Within DFT (PBEsol), AlBiO4 in P3221 (on the lattice of AlSbO4) (remark: without LO-TO splitting) is found to have a highest-frequency Γ mode without LO–TO splitting of 824 cm-1.
SrAl₂HfO₆ in R32 was studied in MACE-MPA-0+D3(BJ) (machine-learned potential) (remark: without LO-TO splitting), where its highest-frequency Γ mode without LO–TO splitting equals 799 cm-1.
Measurements on unstrained InGaP2 (alloy, F-43m) find a highest zone-centre phonon of 372 cm⁻¹ (infrared transmission). Within r2SCAN meta-GGA, InGaP₂ in P3m1 (-1.5% (0001) biaxial strain) (remark: without LO-TO splitting) is found to have a highest-frequency Γ mode without LO–TO splitting of 378 cm-1.
Within GFN1-xTB (tight binding), Ge5Si in Imm2 (-2% uniaxial strain along [100]) (remark: without LO-TO splitting) is found to have a highest-frequency Γ mode without LO–TO splitting of 324 cm-1.
Within GFN1-xTB (tight binding), SiSn in P6₃mc (+0.5% (0001) biaxial strain) (remark: without LO-TO splitting) is found to have a highest-frequency Γ mode without LO–TO splitting of 359 cm-1.
Ga₄C in Pm3̄m was studied in PBEsol+D3(BJ) (remark: without LO-TO splitting), where its highest-frequency Γ mode without LO–TO splitting equals 460 cm-1.
Mg₃ZnSe₄ in P4/mmm was studied in optB88-vdW (remark: without LO-TO splitting), where its highest-frequency Γ mode without LO–TO splitting equals 238 cm-1.
Within SevenNet-0 (machine-learned potential), Ca2CrO2Cl2 in I4/mmm (remark: not the ground state; without LO-TO splitting) is found to have a highest-frequency Γ mode without LO–TO splitting of 649 cm-1.
BaSrZr₂O₆ in Pm was studied in MACE-MPA-0 (machine-learned potential) (remark: without LO-TO splitting), where its highest-frequency Γ mode without LO–TO splitting equals 747 cm-1.
In experiments on unstrained BN (hexagonal, AA' stacking, P63/mmc), the highest zone-centre phonon is 1367 cm⁻¹ (infrared spectroscopy). Within DFT (PBEsol), w-BN in P63mc (-0.75% biaxial strain in the (0001) plane) (remark: without LO-TO splitting) is found to have a highest-frequency Γ mode without LO–TO splitting of 1127 cm-1.
Ti₄MoCAs₄ in P3m1 was studied in PET-OMat-S (machine-learned potential) (remark: without LO-TO splitting), where its highest-frequency Γ mode without LO–TO splitting equals 526 cm-1.
Within DFT-LDA, CoAl3 in P4/mmm (remark: without LO-TO splitting) is found to have a highest-frequency Γ mode without LO–TO splitting of 321 cm-1.
C15 ScAl₂ (10 GPa) was studied in PET-OMAD-S (machine-learned potential) (remark: without LO-TO splitting), where its highest-frequency Γ mode without LO–TO splitting equals 549 cm-1.
MgGeN₂ in P3m1 (sheared by +4.5% between the [11̄00] and [0001] axes) was studied in DFT (PBE) (remark: without LO-TO splitting), where its highest-frequency Γ mode without LO–TO splitting equals 794 cm-1.
C15 YIr₂ (-1% (001) biaxial strain) was studied in DFT (PBEsol) (remark: without LO-TO splitting), where its highest-frequency Γ mode without LO–TO splitting equals 231 cm-1.
In the lab, AlN (F-43m) shows a highest zone-centre phonon of 646 cm⁻¹ (film, infrared spectroscopic ellipsometry). Within DFT-LDA, AlN (remark: without LO-TO splitting) is found to have a highest-frequency Γ mode without LO–TO splitting of 733 cm-1.
Experimentally, unstrained SiC (3C (zinc blende), F-43m) has a highest zone-centre phonon of 797.5 cm⁻¹ (292 K, FTIR reflectance). 3C-SiC in F-43m (+2% biaxial strain in the (111) plane, other dimensions held) was studied in DFT (PBE) (remark: without LO-TO splitting), where its highest-frequency Γ mode without LO–TO splitting equals 761 cm-1.
Within DFT (PBE), Fe₂CoPd in P4/mmm (-4.5% biaxial strain in (001), no Poisson relaxation) (remark: without LO-TO splitting) is found to have a highest-frequency Γ mode without LO–TO splitting of 280 cm-1.
Within PET-MAD-S 1.6 (machine-learned potential), GaAlP₂ in P3m1 (at the lattice parameters of GaAlAs₂) (remark: without LO-TO splitting) is found to have a highest-frequency Γ mode without LO–TO splitting of 403 cm-1.
In experiments on GaN (P63mc) at ambient pressure, the highest zone-centre phonon is 692 cm⁻¹ (300 K, inelastic x-ray scattering). GaN (5 GPa) was studied in Tersoff (force field) (remark: without LO-TO splitting), where its highest-frequency Γ mode without LO–TO splitting equals 814 cm-1.
B2 NiAl in Pm-3m was studied in r2SCAN meta-GGA (remark: without LO-TO splitting), where its highest-frequency Γ mode without LO–TO splitting equals 311 cm-1.
Experimentally, unstrained InSb (zinc blende, F-43m) has a highest zone-centre phonon of 180 cm⁻¹ (Raman spectroscopy). Within MACE-MPA-0+D3(BJ) (machine-learned potential), wurtzite InSb (+1.6% biaxial strain in (0001), no Poisson relaxation) (remark: without LO-TO splitting) is found to have a highest-frequency Γ mode without LO–TO splitting of 176 cm-1.
Within MACE-MPA-0+D3(BJ) (machine-learned potential), Sr₂ZrPbO₆ in P4/mmm (remark: without LO-TO splitting) is found to have a highest-frequency Γ mode without LO–TO splitting of 746 cm-1.
Within PET-MAD-S 1.6 (machine-learned potential), rock-salt HfC in Fm-3m (+1% uniaxial strain along [001]) (remark: without LO-TO splitting) is found to have a highest-frequency Γ mode without LO–TO splitting of 418 cm-1.
Within PET-OMAD-S (machine-learned potential), Hf₂GeSiO₈ in Pmmm (remark: without LO-TO splitting) is found to have a highest-frequency Γ mode without LO–TO splitting of 922 cm-1.
Experiment gives unstrained ZrSiS (tetragonal PbFCl-type, P4/nmm) a highest zone-centre phonon of 347 cm⁻¹ (single crystal, 300 K, Raman spectroscopy). ZrSiS in P4/nmm (-1% (001) biaxial strain) was studied in MACE-MPA-0 (machine-learned potential) (remark: without LO-TO splitting), where its highest-frequency Γ mode without LO–TO splitting equals 339 cm-1.
Within DFT-LDA, TaSi in P6₃/mmc (remark: without LO-TO splitting) is found to have a highest-frequency Γ mode without LO–TO splitting of 471 cm-1.
Within DFT (PBE), Cs₂SbNbO₆ in P4/mmm (remark: without LO-TO splitting) is found to have a highest-frequency Γ mode without LO–TO splitting of 531 cm-1.
Experimentally, LaB6 (Pm-3m) at ambient pressure has a highest zone-centre phonon of 1242 cm⁻¹ (A1g mode, Raman). LaB6 in Pm-3m (at 6 GPa) was studied in r2SCAN meta-GGA (remark: without LO-TO splitting), where its highest-frequency Γ mode without LO–TO splitting equals 1324 cm-1.
Experiment gives unstrained Li2S (Fm-3m) a highest zone-centre phonon of 373 cm⁻¹ (powder, Raman spectroscopy). antifluorite Li₂S in Fm3̄m (+2% (001) biaxial strain) was studied in AM05 (remark: without LO-TO splitting), where its highest-frequency Γ mode without LO–TO splitting equals 379 cm-1.
Within DFT-LDA, SbAl₂P₃ in P3m1 (remark: without LO-TO splitting) is found to have a highest-frequency Γ mode without LO–TO splitting of 457 cm-1.
As measured, NbP (I41md) has a highest zone-centre phonon of 391 cm⁻¹ (single crystal, Raman at room temperature). NbP in P-6m2 was studied in PET-OMAD-S (machine-learned potential) (remark: without LO-TO splitting), where its highest-frequency Γ mode without LO–TO splitting equals 364 cm-1.